DFT results

Ba3Zr2TiO9 [P4/mmm], -0.5% uniaxial strain along [110] by rigid-ion Morse (force field) => volume per atom 14.1 Å3/atom
Ba3ScCoO6 [R-3c] by PBE+U => volume per atom 15.1 Å3/atom
K2ClBr [R-3m], -0.5% (0001) biaxial strain by r2SCAN+D3(BJ) => volume per atom 32.5 Å3/atom
TlSe [P6_3/mmc] by PET-OMAD-S (machine-learned potential) => volume per atom 32.1 Å3/atom; vs experiment: TlSe (I4/mcm): volume = 28.02 Å³/atom (diffraction)
Pb3Zn3S2Se4 [P4mm] by GGA-PBE => volume per atom 25.0 Å3/atom
Ca2HfPbO6 [P4/mmm] by TPSS => volume per atom 14.4 Å3/atom
GeTiO4 [F-43m] by revPBE => volume per atom 23.7 Å3/atom
MgMn6Sn6 [P6/mmm], AFM, alternating (0001) planes by GGA-PBEsol => volume per atom 16.9 Å3/atom
low quartz (SiO2), -1.2% uniaxial strain parallel to [0001] by Tersoff (force field) => volume per atom 13.7 Å3/atom; vs experiment: unstrained SiO2 (P3221): volume = 12.56 Å³/atom (diffraction)
TiSi [Cmmm], +0.5% uniaxial strain along [001] by LDA => volume per atom 13.8 Å3/atom
Cd2HgZnS4 [P3m1], P3m1 atomic arrangement with 30% mixed pairs by GGA-PBEsol => volume per atom 23.5 Å3/atom
In2GaAl2N5 [R3m], -2.4% (0001) biaxial strain by PET-OMAD-S+D3(BJ) (machine-learned potential) => volume per atom 11.9 Å3/atom
CuHgO2 [P3m1] by MACE-MPA-0 (machine-learned potential) => volume per atom 14.5 Å3/atom
LiAuCuIn [F-43m] by PET-OMat-S (machine-learned potential) => volume per atom 15.9 Å3/atom
LiVO3 [C2/c] by PBE+U => volume per atom 12.3 Å3/atom
SnCdS2 [P4/mmm], +1% uniaxial strain parallel to [100] by GGA-PBEsol => volume per atom 21.6 Å3/atom
Pt4Zn3Sn3 [P2/m] by PET-OMAD-S (machine-learned potential) => volume per atom 18.1 Å3/atom
NiPtGeSi [Pmn2_1] by r²SCAN => volume per atom 14.3 Å3/atom
AuPb2Sn2 [Ccc2] by PET-OMAD-S (machine-learned potential) => volume per atom 26.7 Å3/atom
vacancy-ordered double perovskite Cs2TeI6 by PW91 => volume per atom 47.5 Å3/atom
Y2In3GaP6 [Pmm2], at 4 GPa by LDA => volume per atom 19.3 Å3/atom
AlVAs2I2 [Amm2], -3% uniaxial strain parallel to [100] by PBE+D3(BJ) => volume per atom 24.4 Å3/atom
Li2NbBiO6 [R3] by SevenNet-0 (machine-learned potential) => volume per atom 12.4 Å3/atom
Ga2AlP3 [P3m1], -2% uniaxial strain parallel to [0001] by LDA => volume per atom 19.8 Å3/atom
TlNaNiF4 [I4mm] by SevenNet-0 (machine-learned potential) => volume per atom 16.2 Å3/atom
NbNCl [Pmn21] by SevenNet-0 (machine-learned potential) => volume per atom 22.8 Å3/atom
MgSn3Se4 [Pmmm], 4.5 GPa by rev-vdW-DF2 => volume per atom 24.1 Å3/atom
MgZnAs2O7 [C2], C2 order with 100% unlike pairs by SevenNet-0+D3(BJ) (machine-learned potential) (remark: doubtful: the cell's symmetry or starting geometry may have kept it from a lower structure) => volume per atom 12.1 Å3/atom
CuBiNH [R3m] by LDA => volume per atom 12.9 Å3/atom
PbSi7C4Ge4 [P3m1], at 7.5 GPa by GFN1-xTB (tight binding) => volume per atom 15.6 Å3/atom
CuAuSn8 [C222] by GGA-PBE => volume per atom 25.5 Å3/atom
Ag2FeGeTe4 [I-42m] by PET-OMat-S (machine-learned potential) (remark: not the ground state) => volume per atom 25.9 Å3/atom